PBEsol run on LiLaCdAs2 in Pmmm, at 5 GPa finished: lattice constant a = 3.956 Å, b lattice parameter = 4.069 Å, lattice constant c = 6.134 Å, density = 6.864 g/cm3, mean NN distance = 2.733 Å
PBEsol run on monoclinic MnCdTe₂ in Cm, +0.75% biaxial strain in the (001) plane finished: lattice constant a = 7.757 Å, b lattice parameter = 4.547 Å, lattice constant c = 7.695 Å, density = 5.489 g/cm3, mean NN distance = 2.710 Å, shortest Cd–X distance (X in the first shell) = 2.798 Å
LDA run on cubic KCsO in F4̄3m, -0.8% biaxial strain in the (111) plane finished: lattice constant a = 6.600 Å, density = 4.346 g/cm3, mean NN distance = 2.837 Å, shortest O–X distance (X in the first shell) = 2.829 Å, maximum first-shell O–neighbour separation r_max = 2.943 Å, strain perpendicular to the (111) plane = 1.850 %
PBEsol run on trigonal cesium aluminum molybdate in P3̄m1, at 1.5 GPa finished: lattice constant a = 5.557 Å, lattice constant c = 7.646 Å, density = 3.896 g/cm3, mean NN distance = 1.879 Å, mean bond length between the Cs site and its 6 nearest neighbours = 3.114 Å; vs experiment: CsAlMo2O8 (P-3m1) at ambient pressure: a = 5.551, c = 8.037 Å (295 K)